First-principles data

According to LDA (VWN), monoclinic hafnium molybdenum selenide (HfMoSe₄) in No. 10 has a computed band gap of 0.00 eV. In the lab, Mo2Se3Te (alloy, P63/mmc) shows an optical gap of 1.42 eV (1 layer, photoluminescence peak). At the GW (G0W0 from PBE) level, trigonal Mo₂Se₃Te in No. 156 ((0001)-plane biaxial strain: -1.6%) shows a computed band gap of 1.00 eV. In experiments on C (diamond, Fd-3m), the band gap is 5.5 eV (300 K). At the PBE level, lonsdaleite (carbon) shows a computed band gap of 3.35 eV. According to PBEsol, monoclinic intermetallic Fe₃Pt₂Pd₃Ag₄ in No. 10 (remark: not the ground state) has a computed band gap of 0.00 eV. According to HSE06, rhombohedral lanthanum scandium bismuth oxide (LaSc₂BiO₆) in No. 146 has a computed band gap of 4.21 eV. According to HSE06@PBE, W2MoO9 in P-3m1 (+1.5% uniaxial strain along [0001]) has a computed band gap of 1.92 eV. At the HSEsol level, GeSb2S4 in R3m shows a computed band gap of 0.33 eV. According to GFN1-xTB (tight binding), monoclinic Si₅C₇ in No. 8 ((010) plane strained biaxially by +1%, remaining dimensions unchanged) has a computed band gap of 0.00 eV. At the r²SCAN level, monoclinic GeSiN₂O in No. 8 shows a computed band gap of 3.97 eV. When unstrained CsGeI3 (R3m) is measured, the band gap is 1.6 eV. According to HSE06@PBE, rhombohedral caesium germanium iodide ((112̄0) plane strained biaxially by +1%, remaining dimensions unchanged) has a computed band gap of 1.14 eV. According to PBE, rhombohedral Li₃SI in No. 146 has a computed band gap of 3.55 eV. At the TPSS level, Sc2SeTe2 in R-3m (remark: doubtful: so small a gap may close between the k-points) shows a computed band gap of 0.05 eV. At the LDA (VWN)+SOC level, trigonal zirconium tin sulfide (ZrSnS₄) in No. 164 shows a computed band gap of 0.60 eV. At the HSE06 level, tetragonal calcium zirconium titanium oxide (Ca₂ZrTiO₆) in No. 123 shows a computed band gap of 3.10 eV. At the rev-vdW-DF2 level, trigonal InGaNBi in No. 156 (shear strain of +1.12% between the [112̄0] and [11̄00] directions) shows a computed band gap of 0.00 eV. At the revPBE level, hexagonal nickel silicide (Ni₇Si₄) in No. 187 shows a computed band gap of 0.00 eV. According to LDA (VWN), Pb2MgS2Se in P-3m1 has a computed band gap of 0.21 eV. At the PBE level, trigonal Ir₂Ni₂SiGe in No. 156 shows a computed band gap of 0.00 eV. According to HSE06, orthorhombic SrZrO₃ (strontium zirconium oxide) in No. 38 has a computed band gap of 4.98 eV. According to PBE+D3(BJ), La2AlAs3 in P-6m2 (at 2 GPa) has a computed band gap of 0.00 eV. At the LDA (VWN) level, ScTaO4 in P-4m2 (at 3 GPa) shows a computed band gap of 2.47 eV. According to HSE06, orthorhombic hafnium zirconium titanium oxide (HfZr₂TiO₈) in No. 21 ((001)-plane biaxial strain: -3%) has a computed band gap of 4.46 eV. In the lab, LaZnPO (P4/nmm) shows a band gap of 1.5 eV (approximate). According to GW (G0W0 from PBEsol), tetragonal LaZnPO in No. 129 has a computed band gap of 1.45 eV. At the HSE06@PBE level, tetragonal Al₄P₃As in No. 115 ((001)-plane biaxial strain: +2.25%) shows a computed band gap of 2.03 eV. According to PBE, tetragonal tungsten rhenium oxide (W₂ReO₉) in No. 123 has a computed band gap of 0.00 eV. According to PBE, orthorhombic Cd₄Sn₂S₄TeSe in No. 38 has a computed band gap of 0.00 eV. At the r²SCAN level, trigonal WVSe₃Te in No. 156 shows a computed band gap of 0.00 eV. At the PBE level, Mo3Zr2N5 in R-3m shows a computed band gap of 0.00 eV. According to PBEsol, tetragonal AlNbO₄ (aluminum orthoniobate) in No. 115 (pressure: 20 GPa) has a computed band gap of 2.40 eV. According to PBE, orthorhombic Ge₂N₂O in No. 36 ((001)-plane biaxial strain: +1%) has a computed band gap of 2.38 eV. When unstrained YS (Fm-3m) is measured, the band gap is 0 eV (a metal, no gap). At the PBEsol level, cubic YS (yttrium monosulphide) in No. 225 (in the YSe lattice) shows a computed band gap of 0.00 eV. In experiments on NaNO2 (Imm2), the optical gap is 3.14 eV (293.15 K, optical absorption edge). At the HSE06@PBE level, orthorhombic NaNO₂ (sodium nitrite) in No. 44 shows a computed band gap of 4.43 eV.